DFT results

L12 Ni3Fe [Pm-3m] / LDA (remark: doubtful: it includes the strain energy of another functional's geometry) / energy of formation -0.01 eV/atom
cubic BaMoO3 / PBEsol / density of states within about 0.2 eV of the Fermi level 0.366 states/eV per atom
AlB3N4 [Imm2] / GFN1-xTB (tight binding) (remark: doubtful: it relaxed to a cell whose proportions differ from the given one's by over 8%) / computed band gap 0.64 eV
rutile NbO2 / PBEsol / volume 11.7 Å³/atom; vs experiment: NbO2 (I41/a): volume = 11.71 Å³/atom (diffraction)
WMo3Te8 [Imm2], biaxially strained by -3.6% in the (001) plane / rev-vdW-DF2 / lattice constant a 3.408 Å / lattice constant b 27.12 Å / lattice constant c 6.207 Å / density 8.640 g/cm³ / mean distance to the nearest neighbour 2.709 Å / shortest distance from W to its first shell of neighbours 2.714 Å
Mo4S3Se5 [P3m1], biaxially strained by -1.6% in the (0001) plane / GFN1-xTB (tight binding) (remark: doubtful: it relaxed to a cell whose proportions differ from the given one's by over 8%) / energy relative to the unstrained cell 5.248 meV/atom / mean in-plane stress, positive in tension -2.782 GPa
FeCoF4 [Cmmm] / revPBE / largest spin moment on one atom 3.630 μB
MgCo3O4 [Pm] / PET-OMat-S (machine-learned potential) / shear modulus (Hill average) 30.60 GPa / Young's modulus (Hill average) 85.10 GPa / Poisson's ratio (Hill average) 0.390 / longitudinal speed of sound in a polycrystal 6.168 km/s / transverse speed of sound in a polycrystal 2.615 km/s / elastic Debye temperature 381.3 K
AuNi3 [R-3m] / PBE / computed band gap 0.00 eV
scheelite SrWO4 [I41/a], at 10 GPa / MACE-MPA-0 (machine-learned potential) / volume 13.7 Å³/atom
Ti2Pd2GeSi [Pmn21] / vdW-DF-C09 (remark: doubtful: the average over energy may be far from the value at the Fermi level itself, and can even change the other way) / density of states within about 0.4 eV of the Fermi level 0.489 states/eV per atom
ZrTaC2 [R-3m], under uniaxial strain of +2.4% in the [0001] direction / PW91 / density of states within about 0.2 eV of the Fermi level 0.287 states/eV per atom / mean Fermi velocity 7.232 10⁵ m/s
CuAu-ordered Ga2PAs [P-4m2] / GW (G₀W₀@LDA) / computed smallest direct gap 1.299 eV; vs experiment: GaP0.5As0.5 (alloy, F-43m): smallest direct gap = 2.04 eV (polycrystal, 1e+17 carriers per cm³, 300 K, electroreflectance)
Os [P63/mmc] / PBE / volume 14.3 Å³/atom; vs experiment: volume = 13.98 Å³/atom (diffraction)
BiGa3N4 [Pm] / PET-MAD-S 1.6 (machine-learned potential) / shear modulus (Hill average) 32.12 GPa / Young's modulus (Hill average) 89.72 GPa / Poisson's ratio (Hill average) 0.397 / longitudinal speed of sound in a polycrystal 5.029 km/s / transverse speed of sound in a polycrystal 2.082 km/s / elastic Debye temperature 296.1 K
MnFeNi6 [P4/mmm], biaxially strained by +0.5% in the (001) plane / PBE / volume 11.5 Å³/atom
2H-SiC [P63mc] / r2SCAN / computed smallest direct gap 4.476 eV; vs experiment: SiC (3C, F-43m): smallest direct gap = 6.0 eV (298 K)
In3CuS3Te2 [P-62m] / PBE / computed band gap 0.00 eV
TaW2ReSe8 [Pmm2] / PBE+D3(BJ) / density of states within about 0.4 eV of the Fermi level 0.378 states/eV per atom / spin polarisation near the Fermi level 4.13 %
KAlNCl [R3m] / PBE+D3(BJ) / energy of formation -0.13 eV/atom
Al2TaNbO8 [Cm], -2% biaxial strain in the (010) plane / PBE / hole mass (harmonic mean over directions) 2.801 m_e / energy relative to the unstrained cell 11.76 meV/atom / mean in-plane stress, positive in tension -7.773 GPa
Cr3Se4, 2D sheet / PBEsol / work function 5.12 eV
MoWP2I2 [P-6m2] / LAK / density of states within about 0.2 eV of the Fermi level 0.701 states/eV per atom
WV3SeTe7 [Pm], biaxially strained by +1% in the (001) plane / r2SCAN+rVV10 / density of states within about 0.4 eV of the Fermi level 0.630 states/eV per atom / energy relative to the unstrained cell 2.011 meV/atom / mean in-plane stress, positive in tension 1.318 GPa